Calculations on the (0001) facet of TiW4 (R-3m, no. 166) (thickness t = 13.8 Å) with PBE yield a surface energy per unit area of 3.25 J m-2.

With PBEsol, we obtain for the (001) facet of Ni3Zn2Sn2 (C2/m, no. 12) (thickness t = 4.7 Å) a workfunction of 4.22 eV.

With LDA, we obtain for a sheet of GeSn2S3Se3 (Cm) (2 layers) a hole effective mass mh* harmonically averaged over directions of 0.460 m_e.

With PBE, we obtain for the (11-20) facet of SiGe (R-3m, no. 166) (5.9 Å film with H-terminated surfaces) a distance between the slab's top and bottom atomic planes, not counting H of 3.915 Å and a minimum pair distance r_min (H atoms omitted) of 2.354 Å.

Calculations on the Cl_C defect (site 5 of 5) in Al4HfZrC5 (Cm, no. 8) (1 of 15 replaced) with PET-OMAD-S (machine-learned potential) yield a substitutional energy of -0.83 eV.

Calculations on the Ga_Si defect in WGeSi (I4mm, no. 107) (1 of 9 replaced) with PBE yield a lattice parameter along the a axis of 3.291 Å, a c lattice constant of 8.116 Å, an average distance from the dopant site to its 10 nearest neighbors of 2.715 Å and a volume change per atom of 0.630 %.

With r²SCAN, we obtain for the (001) facet of B20 RuSi (thickness t = 11.8 Å) a workfunction of 4.62 eV.

In the lab, GeSe (orthorhombic (GeS-type, Pnma)) shows an ionisation energy of 5.47 eV (photoemission). Calculations on a freestanding sheet of α-GeSe (Pnma, no. 62) (2-layer-thick film) with HSE03 yield an IP of 4.76 eV.